## HfMgSi₂O₇ (space group C2), (010) plane strained biaxially by +2.4%
HSE06@PBE results
calculated lowest direct bandgap: 6.646 eV

## In₃SrNaP₄ (space group P4̄3m)
HSE06 hybrid DFT results
calculated lowest direct bandgap: 0.973 eV

## ZnCdSSe (space group R3m), with the lattice vectors of HgZnSSe
DFT (PBE) results
calculated lowest direct bandgap: 0.990 eV
experimental value: Cd0.5Zn0.5S0.5Se0.5 (wurtzite, P63mc): band gap = 2.45 eV (film, 300 K, optical transmission)

## GeSi3O8 (space group P321), +2% biaxial strain in the (0001) plane
HSE06@PBE results
calculated lowest direct bandgap: 6.429 eV

## zinc-blende AlN, uniaxial [001] strain of +2%
RPBE results
calculated lowest direct bandgap: 4.043 eV
experimental value: AlN (F-43m): smallest direct gap = 5.93 eV (film, spectroscopic ellipsometry)

## AlInO₃ (space group P6₃/mmc), uniaxial [0001] strain of +0.5%
PBEsol0 results
calculated lowest direct bandgap: 4.957 eV

## HfBi₂PbO₆ (space group R3)
PW91 results
calculated lowest direct bandgap: 2.355 eV

## NbTaK₂O₆ (space group Fm3̄m)
GW (G0W0@PBE) results
calculated lowest direct bandgap: 3.001 eV